First-principles data

DD-PBE0 predicts that Li substituting for Si in orthorhombic SiS2 in Ibam (1 in 12) has a calculated largest gap near EF of 2.186 eV, a calculated energy of the lowest unoccupied state relative to the highest occupied state of 2.038 eV, a total spin moment ms of the cell of 1 μ_B and a highest spin magnetic moment among all atomic sites of 0.375 μ_B. B3LYP predicts that a substitutional chlorine impurity at the fluorine site (ClF) in Sr₃SeF₃ in R3̄ (substitution level 1/12) has a calculated largest gap near EF of 2.353 eV and a calculated energy of the lowest unoccupied state relative to the highest occupied state of 1.843 eV. GW (G0W0@r²SCAN) predicts that a substitutional cadmium impurity at the tin site (CdSn) in ilmenite-type ZnSnO₃ (dopant: Cd, 7.14%) (remark: doubtful) has a calculated largest gap near EF of 1.663 eV. In the lab, undoped ZnSnO3 (R-3) shows a band gap of 3.7 eV (powder, optical absorption). HSE predicts that a substitutional manganese impurity at the lithium site (MnLi) in LiH₂AsOF₆ in Imma (substitution level 1/4) has a calculated largest gap near EF of 1.886 eV, a calculated energy of the lowest unoccupied state relative to the highest occupied state of 1.713 eV, a total spin moment ms of the cell of 4 μ_B and a highest spin magnetic moment among all atomic sites of 4.380 μ_B. GGA-PBEsol gives As substituting for P (site 2 of 2) in MgCu2P2O8 in P1 (1 in 8) a calculated largest gap near EF of 2.397 eV and a calculated energy of the lowest unoccupied state relative to the highest occupied state of 0.354 eV. HSE predicts that ZnTiNb₂O₈ in P2 has a calculated largest gap near EF of 4.137 eV and a calculated energy of the lowest unoccupied state relative to the highest occupied state of 4.137 eV. PBEsol+D3 gives Ag substituting for Sn in 4H-SnS2 in P63mc (1 in 8) (remark: doubtful: the moment doesn't fit the electron count, so bands are partly filled on this k-mesh) a calculated largest gap near EF of 0.228 eV and a calculated energy of the lowest unoccupied state relative to the highest occupied state of 0.000 eV. As measured, undoped SnS2 (4-layer polytype, P63mc) has a band gap of 2.22 eV (optical absorption). HSE predicts that Na4CdAs2 in R-3m has a calculated largest gap near EF of 1.097 eV and a calculated energy of the lowest unoccupied state relative to the highest occupied state of 1.097 eV. HSE gives a neutral missing iodine atom (VI) (site 1 of 3) in TlIn₄I₅ in Immm (30-site supercell) a calculated largest gap near EF of 1.370 eV, a calculated energy of the lowest unoccupied state relative to the highest occupied state of 0.295 eV, a total spin moment ms of the cell of 1 μ_B and a highest spin magnetic moment among all atomic sites of 0.073 μ_B. revM06 predicts that Fe substituting for Se (site 2 of 2) in beta-SeO2 in Pmc21 (1 in 8) has a calculated largest gap near EF of 3.893 eV, a calculated energy of the lowest unoccupied state relative to the highest occupied state of 3.893 eV, a total spin moment ms of the cell of 4 μ_B and a highest spin magnetic moment among all atomic sites of 3.634 μ_B. B3PW91 predicts that a neutral missing fluorine atom (VF) in CsSnF₂Br in Cm (35-site supercell) (remark: doubtful) has a calculated largest gap near EF of 2.116 eV. HSE gives neutral interstitial lanthanum (Laᵢ) in La₂Se₂HF in P6̄m2 (24-site supercell) a calculated largest gap near EF of 2.500 eV and a calculated energy of the lowest unoccupied state relative to the highest occupied state of 0.000 eV. HSE06+D3(BJ) predicts that the neutral lithium interstitial (Liᵢ) in Se in P2₁2₁2₁ (32-site supercell) has a calculated largest gap near EF of 0.879 eV, a calculated energy of the lowest unoccupied state relative to the highest occupied state of 0.879 eV, a total spin moment ms of the cell of 1 μ_B and a highest spin magnetic moment among all atomic sites of 0.265 μ_B. Experimentally, undoped Se (phase not stated) has a band gap of 1.86 eV (single crystal, indirect). HSE predicts that a neutral missing strontium atom (VSr) in SrAl₂S₄ in Cccm (28-site supercell) has a calculated largest gap near EF of 3.879 eV, a calculated energy of the lowest unoccupied state relative to the highest occupied state of 0.744 eV, a total spin moment ms of the cell of 2 μ_B and a highest spin magnetic moment among all atomic sites of 0.542 μ_B. HSE gives K₂AuBi in Cmcm a calculated largest gap near EF of 1.420 eV and a calculated energy of the lowest unoccupied state relative to the highest occupied state of 1.420 eV. LC-ωPBE predicts that neutral silicon on the germanium site (SiGe) (next to 4 Si) in GeSi₂ in P2₁/m (48-site supercell) has a calculated largest gap near EF of 5.409 eV and a calculated energy of the lowest unoccupied state relative to the highest occupied state of 5.409 eV. HSE gives a substitutional lithium impurity at the zinc site (LiZn) in Zn₂Sn₂P₃Sb in C2 (dopant: Li, 12.5%) a calculated largest gap near EF of 0.994 eV and a calculated energy of the lowest unoccupied state relative to the highest occupied state of 0.000 eV. HSE predicts that a substitutional indium impurity at the cadmium site (InCd) in hexagonal LiCdBO₃ (substitution level 1/6) has a calculated largest gap near EF of 3.400 eV and a calculated energy of the lowest unoccupied state relative to the highest occupied state of 0.000 eV. LDA predicts that a substitutional indium impurity at the gallium site (InGa) in GaAl₃N₄ in P2₁ (substitution level 1/4) has a calculated largest gap near EF of 3.367 eV and a calculated energy of the lowest unoccupied state relative to the highest occupied state of 3.367 eV. Experimentally, Al0.75Ga0.25N (alloy, wurtzite, P63mc) has a band gap of 5.25 eV (film, 300 K, deep-UV photoluminescence). HSE predicts that Sn₄GeTe₅ in I4 has a calculated largest gap near EF of 0.948 eV and a calculated energy of the lowest unoccupied state relative to the highest occupied state of 0.948 eV. GGA-PBEsol gives K₂BaCr₂O₈ in R3̄m a calculated largest gap near EF of 2.870 eV and a calculated energy of the lowest unoccupied state relative to the highest occupied state of 2.870 eV. r²SCANh gives a substitutional cadmium impurity at the mercury site (CdHg) in Li₂HgSnTe₄ in I4̄2m (substitution level 1/4) a calculated largest gap near EF of 1.372 eV and a calculated energy of the lowest unoccupied state relative to the highest occupied state of 1.372 eV. LDA gives stibnite Sb2S3 in Pnma a calculated largest gap near EF of 1.157 eV and a calculated energy of the lowest unoccupied state relative to the highest occupied state of 1.157 eV. In the lab, Sb2S3 (Pnma) shows a band gap of 1.63 eV (300 K, direct). HSE predicts that a substitutional rhodium impurity at the titanium site (RhTi) in α-PbO2-type TiO₂ (substitution level 1/8) has a calculated largest gap near EF of 1.670 eV, a calculated energy of the lowest unoccupied state relative to the highest occupied state of 1.670 eV, a total spin moment ms of the cell of 1 μ_B and a highest spin magnetic moment among all atomic sites of 0.603 μ_B. When TiO2 (Pbcn) is measured, the band gap is 3.18 eV (powder, nanostructure, valence-loss EELS and UV-VIS diffuse reflectance).